Calculated properties

Q: What does HSE06 hybrid DFT give for the (11-20) surface plane of CaAg2S2 (P-3m1, #164) (10.3 Å thick layer)?
A: The average nearest-neighbor distance is 2.620 Å, the distance between the top and bottom atomic planes of the slab is 8.509 Å and the shortest nearest-neighbor distance is 2.552 Å.

When Na3SbO4 (P2/c) is measured, the volume is 12.21 Å³/atom (diffraction).
Task: estimate the DFT (PBEsol) result for Na3SbO4 (P4122).
Answer: volume 12.3 Å³/atom

Task: estimate the r2SCAN meta-GGA result for Y8P4Te3Se (Imm2, #44).
Answer: average DOS within approximately ±0.4 eV of the Fermi level 0.374 states/eV per atom and ΔH_mix relative to Y2PTe (P63/mmc) and Y2PSe (P63/mmc) 6.711 meV/atom

Q: What does optB88-vdW give for PtZn7 (Fm-3m)?
A: The ΔHf is -0.13 eV/atom.

Q: What does DFT (PBEsol) give for the (11-20) surface plane of CaZnPH (P63mc, #186) (7.9 Å thick layer)?
A: The ionisation energy is 4.13 eV.

Task: estimate the OFR2 result for SrCaAuAl (Amm2).
Answer: average DOS within approximately ±0.2 eV of the Fermi level 0.838 states/eV per atom and ⟨vF⟩ 4.206 10⁵ m/s

Task: estimate the r2SCAN meta-GGA result for a neutral vacant Ag site (site 2 of 4) in Ag6InSb (Pmm2, #25) (supercell of 32 atoms).
Answer: average outward displacement of the defect's nearest neighbors -0.035 Å and maximum host-atom displacement 0.103 Å

Q: What does HSE12+SOC give for the (0 0 1) surface plane of InAlPSb (P21/m, #11) (9.7 Å thick layer)?
A: The calculated bandgap is 0.00 eV.